| Compound | Symmetry | Case | observed | Functional | Calculated smallest direct gap [eV] |
|---|---|---|---|---|---|
| AlO6Pb2Ta | Pmm2 | same cell size and shape as ScPb2TaO6 | - | HSEsol | 3.680 |
| O3SnZn | R32 | - | O3SnZn (R-3): optical gap 3.7 eV (at an unstated temperature, by optical absorption) | PBEsol | 1.198 |
| GaP | R-3m | -1.6% isotropic strain within the (10-10) plane | unstrained GaP (F-43m): smallest direct gap 2.77 eV (E0 transition) | PBE | 1.012 |
| AlAs2Ga2P | Imm2 | +1.2% strain applied along the [001] axis | - | PBE | 1.006 |
| 10H-ZnS | P63mc | -1.6% biaxial strain in the (10-10) plane | unstrained ZnS (sphalerite, F-43m): band gap 3.67 eV | HSE06@PBE | 3.454 |
| LuO3Y | R3c | +0.75% strain applied along the [11-20] axis | - | PBE0 | 6.742 |
| T2-Al2C2Mg | P-3m1 | - | - | PBE | 2.968 |
| Cd2MgO4Zn | Pm | +1.6% isotropic strain within the (100) plane | - | PBE+D4 | 0.589 |